First-principles data

Bi₂O₃ (P-3m1) / HSE06 / theoretical E_gap: 1.97 eV [experiment: Bi2O3 (tetragonal): band gap 2.78 eV]
Pb₂MnWO₆ (R-3) / r2SCAN+U / theoretical E_gap: 2.13 eV
CsCu2I2Br (Cmcm) / HSE06 / theoretical E_gap: 3.18 eV
NaNbS₂ (P6₃/mmc) / HSE06 / theoretical E_gap: 1.12 eV
TlCuHfTe₃ (Cmcm) / HSE06 / theoretical E_gap: 0.48 eV
Li₅Mg₃MoO₈F (R3) / r2SCAN / theoretical E_gap: 2.81 eV
Tl3TaS4 (P63) / HSE06 / theoretical E_gap: 3.51 eV [experiment: Tl3TaS4 (I-43m): band gap 2.7 eV (optical absorption edge)]
Cd₂AuScTe₄ (R-3m) / r2SCAN / theoretical E_gap: 1.02 eV
Cs₂PbSnI₆ (P312) / HSE06 / theoretical E_gap: 3.12 eV [experiment: CsPb0.5Sn0.5I3 (alloy, Pnma): band gap 1.34 eV (film, optical absorption)]
Li₆SrON₂ (R3m) / HSE06 / theoretical E_gap: 2.73 eV
Fe₅SiO₈ (R3m) / r2SCAN+U / theoretical E_gap: 0.86 eV
ScMnBe₄ (P6₃mc) / r2SCAN / theoretical E_gap: 0.00 eV
Sr₄Rh₃ (I-43d) / r2SCAN / theoretical E_gap: 0.00 eV
KVCl₆ (F-43m) / HSE06 / theoretical E_gap: 1.76 eV
CaLaIO₆ (P-31c), no spin / PBE / theoretical E_gap: 2.51 eV
BaFe₂As₂ (I4/mmm) / HSE06 / theoretical E_gap: 0.27 eV [experiment: BaFe2As2 (phase not stated): band gap 0 eV (a metal, no gap)]